trigonal AlGa₂N₃ (space group P3̄m1) / DFT (PBE) / bulk modulus B 224 GPa
SnGeSi4N8 (space group R3m) / GFN1-xTB (tight binding) / bulk modulus B 212 GPa
rhombohedral CoPdSe₂ (space group R3̄m) / PET-OMat-S (machine-learned potential) / bulk modulus B 85 GPa
rhombohedral AlInO₃ (space group R3̄c) / PW91 / bulk modulus B 182 GPa
Ge3Si3N8 (space group C2) / MACE-MPA-0 (machine-learned potential) / bulk modulus B 210 GPa
tetragonal HgCd₂Te₃ (space group I4̄m2) / DFT (PBE) / bulk modulus B 35 GPa
orthorhombic NbSi (space group Cmmm) / DFT (r2SCAN) / bulk modulus B 172 GPa
monoclinic PtTiSe₄ (space group P2/m) / rVV10 / bulk modulus B 41 GPa
tetragonal YSc₂N₃ (space group I4/mmm), keeping the Sc₂InN₃ lattice / SevenNet-l3i5 (machine-learned potential) / bulk modulus B 223 GPa
orthorhombic ZrGeSi₂O₈ (space group Cmm2) / MACE-MPA-0 (machine-learned potential) / bulk modulus B 224 GPa
trigonal HgZnAsBr (space group P3m1) / SevenNet-l3i5 (machine-learned potential) / bulk modulus B 16 GPa
monoclinic ordered AlP₀.₇₅As₀.₂₅ (space group Pm) / DFT (PBEsol) / bulk modulus B 83 GPa
orthorhombic Zr₂SnSrO₆ (space group Pmm2) / MACE-MPA-0 (machine-learned potential) / bulk modulus B 119 GPa
hexagonal AlPN₂ (space group P6̄m2) / PBE+D3(BJ) / bulk modulus B 101 GPa
tetragonal Al₅CuMoTa (space group P4/mmm) / DFT (PBEsol) / bulk modulus B 147 GPa
tetragonal CdPbSSe (space group P4/mmm) / PET-OMat-S (machine-learned potential) / bulk modulus B 52 GPa
normal spinel Mg2TiO4 (space group Fd-3m), on the lattice of Fe2TiO4 / DFT (PBEsol) / bulk modulus B 156 GPa; vs measured: Mg2TiO4 (cubic inverse spinel, Fd-3m): bulk modulus = 166 GPa (powder, 300 K, high-pressure XRD)
Al2AsSb (space group P-4m2), on the lattice of Ga2AsSb / DFT (PBE) / bulk modulus B 57 GPa
cubic TaWV₂ (space group Fm3̄m) / vdW-DF / bulk modulus B 211 GPa
monoclinic Ge₃C (space group Cm) / GFN1-xTB (tight binding) / bulk modulus B 85 GPa
tetragonal TiSF₂ (space group P4/mmm) / AM05 / bulk modulus B 98 GPa
tetragonal Ag₃Cl₂Br (space group I4/mmm) / PET-OMAD-S (machine-learned potential) / bulk modulus B 54 GPa
Hg6SSe4Te (space group P3m1) / PET-OMat-S (machine-learned potential) / bulk modulus B 39 GPa
wurtzite indium arsenide / PBEsol+D3(BJ) / bulk modulus B 62 GPa; vs measured: InAs (zincblende, F-43m): bulk modulus = 60 GPa